Simulation summary

Calculations on PtPd2NiSi4 (Pm, #6) (+0.75% uniaxial strain parallel to [010]) with DFT-PBE yield an average DOS within approximately ±0.2 eV of the Fermi level of 0.296 states/eV per atom, a strain energy E_s of 0.194 meV atom⁻¹ and a σ_uniaxial (tensile > 0) of 0.682 GPa.
With LAK, we obtain for RuSb4 (P21/c, #14) an average DOS within approximately ±0.2 eV of the Fermi level of 0.182 states/eV per atom.
With WC, we obtain for PdCo3 (R-3m, #166) ((0001) biaxial strain, ε = -2.25%) an average DOS within approximately ±0.2 eV of the Fermi level of 1.110 states/eV per atom, an average electron speed at the Fermi level of 3.046 10⁵ m/s, a spin polarisation near the Fermi level of -69.41 % and a maximum spin magnetic moment on a single atom of 1.786 μ_B.
Calculations on Fe4Co3Ni (Cmmm, #65) with WC yield an average DOS within approximately ±0.2 eV of the Fermi level of 1.029 states/eV per atom, a spin polarisation near the Fermi level of -69.79 % and a maximum spin magnetic moment on a single atom of 2.769 μ_B.
With DFT (LDA), we obtain for RuBiFe2O6 (R3, #146) an average DOS within approximately ±0.2 eV of the Fermi level of 0.570 states/eV per atom, a spin polarisation near the Fermi level of -62.80 % and a maximum spin magnetic moment on a single atom of 3.384 μ_B.
Calculations on K2AuAlI6 (P4/mmm, #123) (under 6 GPa) with DFT-PBE yield an average DOS within approximately ±0.2 eV of the Fermi level of 0.090 states/eV per atom.
With DFT (LDA), we obtain for Zr2Ti2NbN5 (C2/m, #12) an average DOS within approximately ±0.2 eV of the Fermi level of 0.395 states/eV per atom.
Calculations on SbB3N4 (Imm2, #44) (lattice fixed to that of AlB3N4) with GFN1-xTB (tight binding) (remark: doubtful: it relaxed to a cell whose proportions differ from the given one's by over 8%) yield an average DOS within approximately ±0.2 eV of the Fermi level of 0.448 states/eV per atom.
With WC, we obtain for CoPdCu (P-3m1, #164) ((0001) biaxial strain, ε = -1.5%) an average DOS within approximately ±0.2 eV of the Fermi level of 0.892 states/eV per atom, a spin polarisation near the Fermi level of -60.15 % and a maximum spin magnetic moment on a single atom of 1.715 μ_B.
Calculations on W3Ta3PtAg (Pmmm) (-2.25% biaxial strain in the (001) plane) with DFT-r2SCAN yield an average DOS within approximately ±0.2 eV of the Fermi level of 0.765 states/eV per atom and an average in-plane stress (tensile positive) of -9.228 GPa.
Calculations on CoNi2Ge6 (I4/mmm) with DFT-r2SCAN yield an average DOS within approximately ±0.2 eV of the Fermi level of 0.358 states/eV per atom.
With DFT-PBE, we obtain for MgGd2Ge2 (P4/mbm, #127) (-0.75% uniaxial strain parallel to [001]) an average DOS within approximately ±0.2 eV of the Fermi level of 0.332 states/eV per atom, a spin polarisation near the Fermi level of -3.17 %, a maximum spin magnetic moment on a single atom of 6.812 μ_B, a strain energy E_s of 0.407 meV atom⁻¹ and a σ_uniaxial (tensile > 0) of -0.734 GPa.
With DFT-PBE, we obtain for Ti2IrPdSi4 (Pm, #6) (+3% equibiaxial strain in (001), other strain components zero) an average DOS within approximately ±0.2 eV of the Fermi level of 0.613 states/eV per atom, a strain energy E_s of 23.93 meV atom⁻¹ and an average in-plane stress (tensile positive) of 7.848 GPa.
With DFT-PBE, we obtain for beta-Co an average DOS within approximately ±0.2 eV of the Fermi level of 1.123 states/eV per atom, an average electron speed at the Fermi level of 3.839 10⁵ m/s, a spin polarisation near the Fermi level of -73.58 % and a maximum spin magnetic moment on a single atom of 1.692 μ_B. When Co (cubic close-packed (fcc), nanocrystalline, Fm-3m) is measured, the ordered moment is 1.8 μB (film, 21.6 nm, for Co, 300 K, SQUID magnetometry).
With vdW-DF-cx, we obtain for PbCaRuO4 (I4mm, #107) an average DOS within approximately ±0.2 eV of the Fermi level of 0.466 states/eV per atom.
With DFT-r2SCAN, we obtain for TiMo2Si2C5 (R3m, #160) (+3% uniaxial strain parallel to [1-100]) an average DOS within approximately ±0.2 eV of the Fermi level of 0.395 states/eV per atom.